Computed values

Q: What does PET-MAD-S 1.6 (machine-learned potential) give for PbMgSe<sub>2</sub> (C2/m)?
A: The volume per atom is 25.0 Å3/atom.

Q: What does DFT-r2SCAN give for Co<sub>2</sub>VGeSi<sub>2</sub> (P4/mmm)?
A: The density of states N(E) averaged over approximately E<sub>F</sub> ± 0.2 eV is 0.456 states/eV per atom, the spin polarisation in the vicinity of the Fermi level is -8.92 % and the largest atomic spin magnetic moment is 0.538 Bohr magnetons.

Task: estimate the DFT-PBEsol result for GaBSi4P2 (I-4).
Answer: calculated direct band gap 0.171 eV

Task: estimate the PET-OMat-S (machine-learned potential) result for Nb<sub>6</sub>MnTl (Pm-3).
Answer: ΔH<sub>f</sub> 0.16 eV atom⁻¹

Task: estimate the DFT-HSE06 result for Nb4Mo3Co2 (P-3m1).
Answer: density of states N(E) averaged over approximately E<sub>F</sub> ± 0.2 eV 0.626 states/eV per atom, spin polarisation in the vicinity of the Fermi level 36.12 % and largest atomic spin magnetic moment 1.971 Bohr magnetons

Q: What does DFT-PBEsol give for Ti<sub>3</sub>Mo (Cmcm)?
A: The relative total energy (Immm phase taken as zero) is 24.96 meV per atom.

Task: estimate the DFT-PBEsol result for LiBa<sub>2</sub>PtO<sub>6</sub> (P4/mmm).
Answer: volume per atom 13.0 Å3/atom

Q: What does SG4 give for In3Al2P2N2As (Pm) (+3% uniaxial strain along [001])?
A: The volume per atom is 19.4 Å3/atom.

Q: What does SCAN+rVV10 give for AgSbF6 (Fm-3m)?
A: The ΔH<sub>f</sub> is -2.18 eV atom⁻¹.

Task: estimate the MACE-MPA-0 (machine-learned potential) result for Cd<sub>4</sub>GeSiO<sub>8</sub> (P2/m).
Answer: frequency of the lowest Γ-point optical mode (negative values denote imaginary frequencies) 79.03 cm^-1

Task: estimate the DFT (LDA) result for CdCrRh<sub>4</sub>Ga<sub>2</sub> (P4/mmm).
Answer: largest atomic spin magnetic moment 2.461 Bohr magnetons

Q: What does MS-PBEl give for FePbGe (Ima2)?
A: The density of states N(E) averaged over approximately E<sub>F</sub> ± 0.4 eV is 0.687 states/eV per atom, the spin polarisation in the vicinity of the Fermi level is -31.73 % and the largest atomic spin magnetic moment is 2.574 Bohr magnetons.

Q: What does B3LYP give for Ba<sub>4</sub>Si<sub>2</sub>N<sub>4</sub>Br<sub>2</sub>ICl (P1) (on the lattice of Ba4C2N4Br2ICl)?
A: The calculated E<sub>g</sub> is 3.81 eV.

Q: What does PBEsol+DMFT give for CrTe<sub>2</sub>F (R-3m)?
A: The highest long-lived on-site d-electron moment in the paramagnetic (PM) phase is 3.128 Bohr magnetons and the instantaneous d-shell moment (maximum over sites) is 3.407 Bohr magnetons.

Task: estimate the SevenNet-0 (machine-learned potential) result for NbAs (Cmcm).
Answer: volume per atom 17.6 Å3/atom
Experiment gives NbAs (I41md) a volume of 17.39 Å³/atom (diffraction).

Q: What does GW (G0W0 from r2SCAN) give for Cd<sub>4</sub>SSe<sub>2</sub>Te (Amm2) (at 4 GPa)?
A: The calculated E<sub>g</sub> is 1.22 eV.

Q: What does DFT-HSE06 give for Sr2VInAl2S8 (P-42m)?
A: The compression modulus is 35 GPa.

Task: estimate the M06-SX result for Cu<sub>2</sub>HgSnSe<sub>4</sub> (Amm2).
Answer: calculated E<sub>g</sub> 0.00 eV
Measurements on Cu2HgSnSe4 (stannite, I-42m) find a band gap of 0.17 eV (300 K, direct).

Task: estimate the DFT-PBEsol result for W<sub>2</sub>Cu (P6<sub>3</sub>/mmc).
Answer: volume per atom 14.3 Å3/atom

Q: What does DFT-PBEsol give for BaCo<sub>6</sub>As<sub>2</sub> (P4/mmm)?
A: The lattice parameter a is 3.689 Å, the c-axis lattice parameter is 9.806 Å, the density is 7.973 g cm⁻³ and the mean nearest-neighbour distance is 2.438 Å.

Task: estimate the DFT-PBEsol result for NbNi (P4/mmm).
Answer: reflectivity at 589 nm 61.13 %, real refractive index (589 nm) 2.254, extinction coefficient k at 589 nm 3.551, real refractive index (193 nm) 1.016 and extinction coefficient k at 193 nm 2.585

Task: estimate the DFT-r2SCAN result for MnFe<sub>2</sub>Ni (P4/mmm) (+1.6% biaxial strain in the (001) plane) (remark: doubtful).
Answer: E<sub>strained</sub> − E<sub>unstrained</sub> 2.116 meV per atom and average in-plane stress (tensile positive) 1.742 GPa

Q: What does DFT-r2SCAN give for Y<sub>2</sub>Mn<sub>2</sub>Ga<sub>2</sub>B (C2/m) (-0.5% biaxial strain in the (100) plane)?
A: The calculated E<sub>g</sub> is 0.00 eV.

Q: What does DFT-r2SCAN give for In4GaAs3Sb2 (Imm2)?
A: The density of states N(E) averaged over approximately E<sub>F</sub> ± 0.2 eV is 0.516 states/eV per atom.

Q: What does DFT-PBEsol give for Sc<sub>4</sub>Pd<sub>4</sub>SnPb (P4/m)?
A: The volume per atom is 18.8 Å3/atom.

Task: estimate the SCAN result for CaIrSn<sub>2</sub> (Cmcm).
Answer: density of states N(E) averaged over approximately E<sub>F</sub> ± 0.2 eV 0.351 states/eV per atom

Task: estimate the SevenNet-0 (machine-learned potential) result for Sr<sub>5</sub>Cu (P4/mmm).
Answer: ΔH<sub>f</sub> 0.02 eV atom⁻¹

Task: estimate the PBEsol+U result for CsMnBr<sub>3</sub> (P6<sub>3</sub>/mmc) (-2% biaxial strain in the (0001) plane) (remark: not the ground state).
Answer: volume per atom 31.2 Å3/atom
Experimentally, unstrained CsMnBr3 (P63/mmc) has a volume of 32.76 Å³/atom (diffraction).

Q: What does HSE03 give for Mo<sub>2</sub>AuSe<sub>4</sub> (Fd-3m) (remark: not the ground state)?
A: The calculated E<sub>g</sub> is 0.00 eV.

Q: What does rVV10 give for C<sub>10</sub>H<sub>5</sub>F<sub>5</sub>Fe (P2<sub>1</sub>/m)?
A: The calculated E<sub>g</sub> is 2.60 eV.

Task: estimate the DFT-PBEsol result for HfTi2Fe3Rh3Ga3 (Imm2).
Answer: density of states N(E) averaged over approximately E<sub>F</sub> ± 0.4 eV 0.299 states/eV per atom

Task: estimate the r2SCAN+rVV10 result for C<sub>5</sub>Cl<sub>8</sub>F<sub>4</sub>N<sub>2</sub>O (C2/c).
Answer: density 2.265 g cm⁻³, mean nearest-neighbour distance 1.569 Å, lattice parameter a 12.37 Å, unit cell dimension b 13.68 Å, c-axis lattice parameter 8.056 Å and conventional-cell β 94.10 degrees